First-principles data

1. HfZrTi2Si8 in Cm: vdW-DF-cx density of states within about 0.4 eV of the Fermi level 0.285 states/eV per atom
2. cubic zinc selenide, (110)-oriented surface, 8.0 Å thick layer: GGA-PBE electron affinity 3.7 eV [lab value: electron affinity = 4.12 eV ((110) face, photoemission ionisation energy minus band gap)]
3. InGa2Al2As5 in Cm, Si substituting for Ga (site 1 of 2), 1 in 6: PBE+D3(BJ) calculated gap between filled and empty levels 0.000 eV
4. NbSiC2 in R3m, #160, neutral point defect Si_{C} (next to 3 Nb and 1 Si), 28-atom supercell, referenced to the pure elements: GGA-PBEsol formation energy 1.9 eV
5. InGaN2 in P3m1, Ge substituting for Ga (site 2 of 3), 1 in 9: GGA-PBE lattice constant a 3.398 Å, lattice constant c 16.76 Å, mean distance from the doped site to its 4 nearest neighbours 1.953 Å, change in volume per atom 0.455 %
6. Y2Sc3N5 in Immm, #71: r²SCAN lattice constant a 3.290 Å, lattice constant b 4.695 Å, lattice constant c 16.53 Å
7. ordered In0.5Ga0.5P0.5Sb0.5 in R3m, #160: GGA-PBE formation energy -0.1 eV per atom
8. wurtzite mercury telluride, (10-10)-oriented surface, 12.0 Å thick layer: GGA-PBEsol surface energy 0.2 J/m²
9. TiNbO4 in Cmmm, neutral O vacancy (next to 2 Nb and 1 Ti), 24-atom cell, from the pure elements: SevenNet-0 (machine-learned potential) formation energy 4.8 eV
10. Cs2MoTlF6 in Fm-3m, #225, (110)-oriented surface, 10.1 Å thick layer: r2SCAN+D3(BJ) largest spin moment on one atom 1.694 μB
11. PtTe in R-3m, #166: rev-vdW-DF2 volume 23 Å³ per atom [lab value: volume = 22.65 Å³/atom (diffraction)]
12. delafossite silver aluminate in R-3m, #166, (11-20)-oriented surface, 8.7 Å thick layer: HSE06@PBE ionization potential 6.3 eV
13. NiZnSn8 in C222, (100) surface, 9.7 Å film: GGA-PBEsol (remark: doubtful: it includes the strain energy of another functional's geometry) surface energy 0.8 J/m²
14. As4S2OSe3, free-standing 2D crystal: r²SCAN (remark: doubtful) electron affinity 4.2 eV
15. GeBiSbTe4 in R3m, sheet, 2 layers: DFT-LDA (remark: doubtful) ionization potential 4.9 eV
16. EuTe in Fm-3m: GGA-PBEsol lattice constant a 6.373 Å, density 7.174 g/cm³, mean distance to the nearest neighbour 3.187 Å, shortest distance between two atoms 3.187 Å [lab value: a = 6.6 Å (NaCl type, 298 K), density = 6.48 g/cm³]
17. ordered MgSn0.25Si0.75N2 in P3m1, #156: GGA-PBE (remark: doubtful) static dielectric constant 11
18. Ti3CrN4 in C2/m: optB88-vdW net magnetic moment 0.1 μB per atom
19. ordered K0.5Na0.5H in P4/mmm, #123, (110)-oriented surface, 12.8 Å thick layer: DFT-LDA distance between the film's outermost nuclei 10.67 Å, shortest distance between two atoms 2.310 Å
20. hexagonal Mg2Ni in P6222: RPBE (remark: doubtful: it includes the strain energy of another functional's geometry) formation energy -0.2 eV per atom [lab value: formation enthalpy = -39.7 kJ/mol (by calorimetry)]
21. Ir3Rh in C2/m, (010) surface, 5.4 Å film: GGA-PBEsol mean distance to the nearest neighbour 2.543 Å, distance between the film's outermost nuclei 3.991 Å, shortest distance between two atoms 2.524 Å
22. Hf2Ta3C5 in C2/m, #12, point defect S_{C} (next to 6 Hf), site fraction 1/15: GGA-PBEsol substitution energy 0.0 eV
23. ordered Mo0.75W0.25Se1.5Te0.5, free-standing 2D crystal: GGA-PBE (remark: doubtful) ionization potential 4.9 eV
24. Pb3ZrSn2O9 in Amm2, #38: DFT-LDA formation energy -2.0 eV per atom
25. AgInI4 in P2/m: HSE06@PBE calculated band gap 1.3 eV
26. monoclinic hafnia, (001)-oriented surface, 5.2 Å thick layer: GGA-PBEsol (remark: doubtful: the cells may differ in a second way, such as a distortion that only some of them made, so their differences needn't come from the stated change) surface energy 1.5 J/m²
27. ordered In0.75Ga0.25Se in P3m1, #156, point defect Br_{Se} (site 1 of 4), site fraction 1/16: DFT-LDA (remark: doubtful: it includes the strain energy of another functional's geometry) substitution energy 0.2 eV
28. ordered Mg0.6Zn0.4O in C2/m, #12, (100)-oriented surface, 8.6 Å thick layer: GGA-PBE (remark: doubtful: it includes the strain energy of another functional's geometry) surface energy 2.6 J/m²
29. BaZrO3 (barium zirconate) in I4/mcm, #140: r²SCAN (remark: doubtful) hole mass (harmonic mean over directions) 1.349 m_e
30. CoPd in R-3m, #166, (11-20)-oriented surface, 6.6 Å thick layer: GGA-PBEsol work function 4.6 eV
31. Ca4Bi2O in I4/mmm, (100) surface, 11.7 Å film: GGA-PBE work function 2.6 eV
32. Sc2InN3 in C2/m, neutral Sc-on-In antisite, 24-atom cell: GGA-PBEsol mean outward shift of the defect site's first shell of neighbours -0.051 Å, largest shift of a host atom 0.082 Å